GLLB-SC run on Sr2PbO4 (strontium orthoplumbate) in No. 55 finished: theoretical Eg (GLLB-SC) = 3.22 eV [observed: optical gap 1.75 eV (roughly, at room temperature, by diffuse reflectance, on a powder)]